crystal	space group	system	theory	remark	result	measured
Sc$_3$InN$_4$	I4/mmm	(001) biaxial strain, ε = -1%	PBEsol	-	calculated band gap 0.48 eV	-
NiAs-type CrTe	P63/mmc	+2% biaxial strain in the (0001) plane	r2SCAN	not the ground state	net magnetization 0.00 μ_B/atom	unstrained CrTe (P63/mmc): saturation moment per atom = 1.25 μB
Hf$_2$SSe$_3$	P3m1	-	PBE+D3(BJ)	-	volume 23.6 Å3/atom	-
MnFePtPd	P4mm	-	MACE-MPA-0 (machine-learned potential)	not the ground state	wavenumber of the lowest-lying optical phonon at the Brillouin zone centre (negative if imaginary) 106.0 cm-1	-
Al$_3$As$_2$Sb	P3m1	(10$\bar{1}$0) biaxial strain, ε = +1%	r2SCAN	-	wavenumber of the lowest-lying optical phonon at the Brillouin zone centre (negative if imaginary) 58.05 cm-1	-
NbSi2	Cmcm	-	r2SCAN	-	calculated density 5.495 g cm⁻³; mean nearest-neighbour (NN) spacing 2.516 Å; length of lattice vector a 3.542 Å; b-axis length 14.26 Å; unit-cell parameter c 3.568 Å; average of the 10 shortest interatomic distances from the Nb site 2.712 Å	NbSi2 (P6222): density = 5.7 g/cm³ (X-ray)
PtIr	R$\bar{3}$m	-	PBE	-	average DOS within approximately ±0.2 eV of the Fermi level 1.404 states/eV per atom; mean Fermi speed 4.695 10⁵ m/s	-
Zr$_2$HfTiO$_8$	Immm	(001) biaxial strain, ε = -0.8%	PBEsol	-	volume 11.9 Å3/atom	-
In$_5$P$_3$As$_2$	I$\bar{4}$m2	-	GFN1-xTB (tight binding)	-	volume 27.1 Å3/atom	-
MnCoNi$_2$	Pmmm	[001] axis strained by +1%, remaining dimensions unchanged	CHGNet 0.3.0 (machine-learned potential)	-	strain energy E$_s$ 0.936 meV per atom; axial stress under uniaxial loading (tensile positive) 2.431 GPa	-
RbBiO2	C2/c	-	PBE	-	average of the 6 shortest interatomic distances from the Rb site 3.019 Å	-
ZrTiSi$_2$	Pmc2$_1$	-	PBEsol	-	volume 16.0 Å3/atom	-
Re$_2$Co$_4$TlGa	R$\bar{3}$m	-	r2SCAN	not the ground state	average DOS within approximately ±0.2 eV of the Fermi level 0.927 states/eV per atom; spin polarization near E$_F$ 38.29 %; maximum atom-resolved spin moment 1.469 μB	-
alpha-lead(II) oxide	P4/nmm	(001)-plane biaxial strain: -1.5%, cell clamped out of plane	LDA	-	calculated band gap 1.08 eV	unstrained PbO (tetragonal, P4/nmm): band gap = 1.9 eV (indirect)
NaLuTi$_2$O$_6$	Amm2	at 5 GPa	WC	-	calculated E$_g$^dir 2.812 eV	-
Zn$_2$SnGeO$_6$	R3	at 8 GPa	PBE	-	length of lattice vector a 5.154 Å; unit-cell parameter c 13.75 Å; calculated density 6.586 g cm⁻³; mean nearest-neighbour (NN) spacing 1.950 Å; d$_{min}$(O–first shell) 1.889 Å; largest O–ligand distance in the first coordination shell 2.239 Å	-
Cd2SeSO8	Amm2, #38	-0.8% isotropic strain within the (001) plane	GLLB-SC	-	electron effective mass 0.48 m₀	-
ZrCo$_6$Ge$_3$Si$_3$	P$\bar{6}$m2	(0001) biaxial strain, ε = +1%	PBEsol	-	volume 12.4 Å3/atom	-
sodium niobate	R3m	(0001) biaxial strain, ε = +1.6%	MACE-MPA-0 (machine-learned potential)	-	strain energy E$_s$ 4.748 meV per atom; average in-plane normal stress (+ tensile, − compressive) 3.549 GPa	-
zinc-blende CdTe	F-43m	+0.75% biaxial strain in the (001) plane	PET-OMAD-S (machine-learned potential)	-	strain energy E$_s$ 0.434 meV per atom; average in-plane normal stress (+ tensile, − compressive) 0.280 GPa	-
CsKO	F$\bar{4}$3m	-	PBE+D3(BJ)	-	E$_{form}$ -1.21 eV atom⁻¹	-
WTiS$_3$Se	P3m1	at 3 GPa	rev-vdW-DF2	-	length of lattice vector a 3.278 Å; unit-cell parameter c 11.55 Å; calculated density 6.285 g cm⁻³; mean nearest-neighbour (NN) spacing 2.430 Å; d$_{min}$(S–first shell) 2.393 Å; largest S–ligand distance in the first coordination shell 2.418 Å	-
NaH$_2$As$_3$O$_9$	P$\bar{1}$	(001) biaxial strain, ε = -1%	PBEsol	-	length of lattice vector a 7.175 Å; b-axis length 7.485 Å; unit-cell parameter c 7.971 Å; calculated density 3.763 g cm⁻³; mean nearest-neighbour (NN) spacing 1.558 Å; d$_{min}$(O–first shell) 1.015 Å	NaH2As3O9 (P-1): a = 7.167, b = 7.575, c = 7.85 Å (diffraction structure determination, on the paper's own axes)
InAl$_3$N$_4$	P3m1	uniaxially strained by -3.6% along [0001]	PET-OMat-S (machine-learned potential)	-	volume 11.7 Å3/atom	-